Computed values

Task: estimate the PBE+D3(BJ) result for a neutral Au vacancy defect (VAu) in Li2AuP [P-3m1] (under +1.2% of biaxial strain in the (0001) plane (on the ordered crystal's own axes), 72-atom cell).
Answer: electronic DOS in a window of about ±0.4 eV centered on the Fermi energy 0.080 states/eV per atom

Q: What does DFT (PBE) give for BaPSe3 [P21/c]?
A: The atomic volume is 30 A^3/atom.
Experiment gives it a volume of 28.68 Å³/atom (diffraction).

Task: estimate the DFT (PBEsol) result for Cd substituting for Al in Sc2In2AlN5 [R3m] (1 in 4).
Answer: lattice constant a 3.186 angstrom, c 38.74 angstrom, ⟨d⟩ from the doped site to its 6 NNs 2.297 angstrom and relative change in volume per atom 2.049 %

Q: What does DFT-LDA give for a ferroelectric orthorhombic HfO2(100) slab (7.9 Å film)?
A: The E_vac − E_CBM is 3.6 eV.
When HfO2 (phase not stated) is measured, the electron affinity is 2.7 eV.

Q: What does DFT-LDA give for a Co4Cu(001) slab [Immm] (6.1 Å film)?
A: The mean distance to the closest neighbouring atom is 2.347 angstrom, the distance between the top and bottom atomic planes of the slab is 4.694 angstrom and the minimum nearest-neighbour distance is 2.347 angstrom.

Q: What does PW91 give for a ZrTi2C(11-20) slab [P63/mmc] (6.1 Å film)?
A: The electronic DOS in a window of about ±0.2 eV centered on the Fermi energy is 1.170 states/eV per atom.

Q: What does PBE+D3(BJ) give for 1T-HfSe2 [P-3m1]?
A: The lattice constant a is 3.717 angstrom, the c is 6.066 angstrom, the crystallographic density Dx is 7.698 g cm⁻³, the mean distance to the closest neighbouring atom is 2.669 angstrom and the mean layer spacing is 6.066 angstrom.
Experiment gives it a = 3.745, c = 6.16 Å (hexagonal) and a density of 7.46 g/cm³.

Q: What does DFT (PBE) give for a CoZn(10-10) slab [P6/mmm] (7.1 Å film)?
A: The E_surf is 1.3 J m-2.

Task: estimate the MEAM (force field) result for the (110) surface of Fe3CoNi2 [Pmmm] (4.1 Å film).
Answer: E_surf 2.0 J m-2

Task: estimate the DFT (PBE) result for a Na atom occupying a Mg lattice site (NaMg) (site 2 of 2) in ordered Mg0.75Zn0.25F2 [C2/m] (16.7% Na).
Answer: calculated max. energy gap near EF 6.056 eV and calculated energy gap between occupied and unoccupied states 0.000 eV

Q: What does optB88-vdW give for Fe7Co5Ni2 [Cmmm]?
A: The electronic DOS in a window of about ±0.4 eV centered on the Fermi energy is 1.034 states/eV per atom, the spin polarisation near the Fermi level is -69.02 % and the max. atomic spin moment ms is 2.720 μ_B.

Q: What does PBE+D3 give for a two-dimensional (2D) nanosheet of SnCuO2 [P4mm] (1 layer) (remark: doubtful)?
A: The electronic DOS in a window of about ±0.2 eV centered on the Fermi energy is 0.240 states/eV per atom.

Q: What does DFT (PBEsol) give for TiAl5 [P-62m]?
A: The electronic DOS in a window of about ±0.4 eV centered on the Fermi energy is 0.857 states/eV per atom, the spin polarisation near the Fermi level is 7.04 % and the max. atomic spin moment ms is 0.690 μ_B.

Task: estimate the HSE06@PBE result for the (11-20) surface of ZnSiN2 [R3m] (9.2 Å film).
Answer: calculated VBM–CBM gap 2.5 eV

Task: estimate the RPBE result for a Ru3Ga(0001) slab [P63/mmc] (6.5 Å film).
Answer: magnetic moment 0.1 Bohr magnetons per atom

Task: estimate the DFT (PBEsol) result for a neutral Si vacancy defect (VSi) (site 1 of 3) in Si5C [I-4m2] (30-atom cell).
Answer: average outward movement of the atoms coordinating the defect site -0.360 angstrom and max. displacement of host atoms 0.526 angstrom

Q: What does MACE-MPA-0+D3(BJ) (machine-learned potential) give for a neutral Te vacancy defect (VTe) in ordered Mo0.5W0.5STe [P-6m2] (under -0.75% of biaxial strain in the (0001) plane (on the ordered crystal's own axes), 24-atom cell, from the pure elements)?
A: The defect formation energy is 1.7 eV.

Task: estimate the SevenNet-l3i5 (machine-learned potential) result for Y2InCu [P4/mmm].
Answer: θD from elastic constants 220.9 K

Q: What does r2SCAN meta-GGA give for a neutral Au vacancy defect (VAu) in MnAu2 [I4/mmm] (27-atom cell, Mn-rich) (remark: doubtful: it includes the strain energy of another functional's geometry)?
A: The defect formation energy is 0.7 eV.

Task: estimate the DFT-LDA result for a B2 W0.5Mo0.5(110) slab (17.9 Å film) (remark: doubtful: it includes the strain energy of another functional's geometry).
Answer: E_surf 3.5 J m-2

Task: estimate the HSE06@PBE result for the (100) surface of beta-Ga2O3 [C2/m] (11.9 Å film).
Answer: ionization energy 8.4 eV

Task: estimate the HSE06 hybrid DFT result for a GeSiN2O(001) slab [P21] (9.6 Å film).
Answer: ionization energy 7.4 eV

Task: estimate the DFT (PBE) result for an ordered Hf0.5Ti0.5O2(100) slab [C2/m] (5.0 Å film).
Answer: E_vac − E_CBM 3.6 eV

Task: estimate the DFT (PBEsol) result for ordered KAg4Te1.5Se1.5 [Pmm2].
Answer: heat of formation -0.3 eV atom⁻¹

Q: What does r2SCAN+D3(BJ) give for BaSrTe2 [P4/mmm]?
A: The calculated VBM–CBM gap is 2.0 eV.

Task: estimate the MACE-MPA-0 (machine-learned potential) result for a Cd atom occupying an In lattice site (CdIn) (site 2 of 2) in ordered In0.75Ga0.25P [Amm2] (1 in 12).
Answer: ΔE_sub 0.3 eV

Q: What does r2SCAN meta-GGA give for Ni substituting for Pt in PtCuAl2 [P4mm] (1 in 8)?
A: The electronic DOS in a window of about ±0.4 eV centered on the Fermi energy is 0.307 states/eV per atom.

Q: What does DFT (PBE) give for Ge2SiC3 [Cm]?
A: The lowest zone-center optical phonon frequency (negative if imaginary) is 167.8 1/cm.

Q: What does RPBE give for a rock-salt NbC(001) slab [Fm-3m] (13.4 Å film)?
A: The work function Φ is 3.6 eV.
Experimentally, NbC (Fm-3m) has a work function of 4.02 eV (298 K).

Q: What does DFT (PBE) give for a neutral native Cs interstitial (Cs_i) in vacancy-ordered double perovskite Cs2MoCl6 (36-atom cell)?
A: The net spin magnetic moment per cell is 9 μ_B and the max. atomic spin moment ms is 1.574 μ_B.

Task: estimate the DFT (PBE) result for HfGeSi2N4O2 [P1] (remark: doubtful).
Answer: electron band mass 0.52 m₀

Task: estimate the DFT (PBEsol) result for ordered CeP0.5As0.5 [R-3m].
Answer: electronic DOS in a window of about ±0.2 eV centered on the Fermi energy 2.250 states/eV per atom, ⟨vF⟩ 1.055 10⁵ m/s, spin polarisation near the Fermi level 55.82 % and max. atomic spin moment ms 0.418 μ_B